Computed values

Crystal	Space group	System	lab value	Method	Remark	Result
B2 MnRh	-	(001) in-plane biaxial strain of -2%	unstrained MnRh (tetragonal CuAu (L1_0) type, P4/mmm): ordered moment = 2.3 μB (for Mn, 77 K, neutron diffraction)	PBE	-	average DOS within approximately ±0.2 eV of the Fermi level 0.763 states/eV per atom; spin polarization near E_F 75.53 %; highest spin magnetic moment among all atomic sites 3.371 μB; total energy per atom referenced to zero strain 8.809 meV per atom; mean in-plane normal stress in the tension-positive convention -4.885 GPa
Cr3B4	Immm	(100) plane strained biaxially by +4.5%, remaining dimensions unchanged	-	optB86b-vdW	-	average DOS within approximately ±0.2 eV of the Fermi level 0.749 states/eV per atom; total energy per atom referenced to zero strain 70.44 meV per atom; mean in-plane normal stress in the tension-positive convention 28.74 GPa
Sr2SnPbO6	P4/mmm	-	-	optB88-vdW	doubtful	average DOS within approximately ±0.2 eV of the Fermi level 0.046 states/eV per atom
Ca3Hf3Cd2C2	P-4m2	(001) in-plane biaxial strain of -1.5%	-	r²SCAN	doubtful: the average over energy may be far from the value at the Fermi level itself, and can even change the other way	average DOS within approximately ±0.2 eV of the Fermi level 0.745 states/eV per atom
fluorite-type CoSi2	Fm-3m	-3% uniaxial strain along [110]	-	LDA	-	average DOS within approximately ±0.2 eV of the Fermi level 0.333 states/eV per atom; mean magnitude of the group velocity on the Fermi surface 7.494 10⁵ m/s; total energy per atom referenced to zero strain 6.270 meV per atom; tension-positive uniaxial stress -5.271 GPa
TiNbN2	P4/mmm	-	-	revTPSS	-	average DOS within approximately ±0.2 eV of the Fermi level 0.465 states/eV per atom; mean magnitude of the group velocity on the Fermi surface 7.869 10⁵ m/s
CoFe	R-3m	-	CoFe (CuZn type, Pm-3m): ordered moment = 3 μB (for Fe, ordered state)	PBE	-	average DOS within approximately ±0.2 eV of the Fermi level 1.274 states/eV per atom; mean magnitude of the group velocity on the Fermi surface 2.784 10⁵ m/s; spin polarization near E_F -22.59 %; highest spin magnetic moment among all atomic sites 2.318 μB
Mg3Cu2O5	Immm	-	-	PBE+D3	-	average DOS within approximately ±0.2 eV of the Fermi level 0.509 states/eV per atom; spin polarization near E_F -100 %; highest spin magnetic moment among all atomic sites 0.654 μB
Pd3Mg	I4/mmm	at the lattice parameters of Pd3Tl	-	r²SCAN+SOC	-	average DOS within approximately ±0.2 eV of the Fermi level 0.873 states/eV per atom
ThHg2	P63/mmc	-	-	LAK	-	average DOS within approximately ±0.2 eV of the Fermi level 0.271 states/eV per atom
ordered Hf0.25Zr0.75C	C2/m	-	-	PBEsol	-	average DOS within approximately ±0.2 eV of the Fermi level 0.150 states/eV per atom
IrCu2	P-3m1	-	-	LDA (VWN)	-	average DOS within approximately ±0.2 eV of the Fermi level 0.732 states/eV per atom; mean magnitude of the group velocity on the Fermi surface 4.098 10⁵ m/s
Cu2Co2AsSb	P4mm	-0.75% uniaxial strain along [110]	-	PBEsol	-	average DOS within approximately ±0.2 eV of the Fermi level 0.810 states/eV per atom; highest spin magnetic moment among all atomic sites 0.005 μB
Ta3Mo3N4	P4mm	-	-	PBEsol	-	average DOS within approximately ±0.2 eV of the Fermi level 0.312 states/eV per atom
PtNi3Ti2Si2	Pm	+1.2% axial strain in the [001] direction	-	PBEsol	-	average DOS within approximately ±0.2 eV of the Fermi level 0.454 states/eV per atom; total energy per atom referenced to zero strain 0.627 meV per atom; tension-positive uniaxial stress 1.329 GPa
HfWTi2Si4	Pm	+1.6% uniaxial strain along [100]	-	PBEsol	-	average DOS within approximately ±0.2 eV of the Fermi level 0.538 states/eV per atom; total energy per atom referenced to zero strain 2.870 meV per atom; tension-positive uniaxial stress 4.122 GPa
L12 Ni3Pt	Pm-3m	-	-	PBE	-	average DOS within approximately ±0.2 eV of the Fermi level 1.622 states/eV per atom; spin polarization near E_F -70.59 %; shear modulus (VRH average) 91.09 GPa; modulus of elasticity (Hill average) 237.9 GPa; elastic stiffness c11 281.9 GPa; elastic stiffness c12 165.0 GPa
strontium subnitride	R-3m	-	-	r²SCAN+rVV10	-	average DOS within approximately ±0.2 eV of the Fermi level 0.294 states/eV per atom; mean magnitude of the group velocity on the Fermi surface 5.070 10⁵ m/s
δ1-molybdenum mononitride	-	-	-	WC	-	average DOS within approximately ±0.2 eV of the Fermi level 0.556 states/eV per atom; mean magnitude of the group velocity on the Fermi surface 6.171 10⁵ m/s
ordered Hf0.5Ti0.5N	C2/m	at the lattice parameters of HfZrN2	-	vdW-DF-cx	-	average DOS within approximately ±0.2 eV of the Fermi level 0.363 states/eV per atom
Ti2CN	P4/mmm	-	-	PBE	-	average DOS within approximately ±0.2 eV of the Fermi level 0.322 states/eV per atom; mean magnitude of the group velocity on the Fermi surface 5.906 10⁵ m/s
L21 Ni2MnSn	-	-	-	WC	-	average DOS within approximately ±0.2 eV of the Fermi level 0.628 states/eV per atom; mean magnitude of the group velocity on the Fermi surface 4.587 10⁵ m/s; spin polarization near E_F -26.45 %; highest spin magnetic moment among all atomic sites 3.503 μB
Cu2AuAl	F-43m	-	-	PBE	-	average DOS within approximately ±0.2 eV of the Fermi level 0.270 states/eV per atom; mean magnitude of the group velocity on the Fermi surface 12.10 10⁵ m/s
Zr2TiVC4	Pmmm	-	-	revPBE	-	average DOS within approximately ±0.2 eV of the Fermi level 0.317 states/eV per atom
NbCoCu	Imma	-	-	r²SCAN	-	average DOS within approximately ±0.2 eV of the Fermi level 0.929 states/eV per atom; spin polarization near E_F 0.68 %; highest spin magnetic moment among all atomic sites 1.694 μB
Ba2CoWO6	Fm-3m	-0.75% biaxial strain in the (001) plane	unstrained Ba2CoWO6 (cubic double perovskite, rock-salt ordered, Fm-3m): ordered moment = 2 μB (powder, for Co, 2 K, neutron diffraction)	PBE	-	average DOS within approximately ±0.2 eV of the Fermi level 0.453 states/eV per atom; spin polarization near E_F -99.97 %; highest spin magnetic moment among all atomic sites 2.565 μB
ordered Hf0.25Zr0.25Ti0.5N	Pmmm	-	-	revPBE	-	average DOS within approximately ±0.2 eV of the Fermi level 0.403 states/eV per atom
Au2CuIn	P4/mmm	-	-	PBE	-	average DOS within approximately ±0.2 eV of the Fermi level 0.301 states/eV per atom; mean magnitude of the group velocity on the Fermi surface 11.45 10⁵ m/s
Ti3SnO4	Imm2	-	-	LDA	-	average DOS within approximately ±0.2 eV of the Fermi level 0.447 states/eV per atom
Ce2RuAlO6	P4/mmm	-	-	PBE	-	average DOS within approximately ±0.2 eV of the Fermi level 1.275 states/eV per atom; spin polarization near E_F 79.87 %; highest spin magnetic moment among all atomic sites 0.824 μB
AgCuAl2	Cm	+0.8% axial strain in the [001] direction	-	PBEsol	-	average DOS within approximately ±0.2 eV of the Fermi level 0.331 states/eV per atom; mean magnitude of the group velocity on the Fermi surface 9.770 10⁵ m/s
Li2PdAl	F-43m	-	-	LDA	-	average DOS within approximately ±0.2 eV of the Fermi level 0.359 states/eV per atom; mean magnitude of the group velocity on the Fermi surface 8.582 10⁵ m/s; Drude ħω_p (rms average over x, y and z) 7.513 eV; (ρλ)_avg over directions 8.075 10⁻¹⁶ Ω m²